tetragonal Ag2AuIn intermetallic (I4/mmm, tetragonal) was studied in DFT (r2SCAN), where its cell volume per atom equals 18.4 Å3/atom. monoclinic CeO8P2Sr (C2/m, monoclinic) was studied in r²SCAN+rVV10, where its cell volume per atom equals 14.1 Å3/atom. monoclinic Ca2PtAg intermetallic (P21/m, monoclinic) was studied in DFT (r2SCAN), where its cell volume per atom equals 24.3 Å3/atom. Within DFT (r2SCAN), trigonal K3NdO6Sb2 (P-3, trigonal) is found to have a cell volume per atom of 19.6 Å3/atom. hexagonal titanium iron arsenide (TiFeAs) (P-62m, hexagonal) was studied in DFT (r2SCAN), where its cell volume per atom equals 13.9 Å3/atom. Within r²SCAN+rVV10, BaNiO3-type BaSe3Zr is found to have a cell volume per atom of 28.4 Å3/atom. Within DFT (r2SCAN), YScS3 (Pnma) is found to have a cell volume per atom of 21.3 Å3/atom. Within DFT (r2SCAN), orthorhombic TaNb intermetallic (Cmmm, orthorhombic) is found to have a cell volume per atom of 18.0 Å3/atom. Within DFT (r2SCAN), orthorhombic Sc2Au intermetallic (Pnma, orthorhombic) is found to have a cell volume per atom of 21.3 Å3/atom. Within DFT (r2SCAN), rhombohedral lithium nickel silicide (Li2Ni2Si) (R-3m, rhombohedral) is found to have a cell volume per atom of 11.2 Å3/atom. tetragonal hafnium niobium nitride (HfNbN) (P4/nmm, tetragonal) was studied in DFT (r2SCAN), where its cell volume per atom equals 14.1 Å3/atom. chalcopyrite AgGaS2 (I-42d) was studied in hybrid DFT (HSE06), where its cell volume per atom equals 21.8 Å3/atom. Experimentally, it has a volume of 21.15 Å³/atom (diffraction).